Formula; Symmetry; System; Functional; Remark; Result; experiment
AlW3O8; P-1; -; r2SCAN+U; without LO-TO splitting; top zone-centre optical mode 842 cm⁻¹; -
Co₂Pt; Cmcm; (0 0 1) surface plane; r²SCAN; -; work function φ 5.06 eV; -
skippenite (Bi₂TeSe₂); -; -; r²SCAN; -; V/N 32.2 Å3/atom; volume 29.43 Å³/atom (diffraction)
BeSiTe₂; R3m; (0001) surface plane; r2SCAN+rVV10; -; specific surface energy 0.24 J/m²; -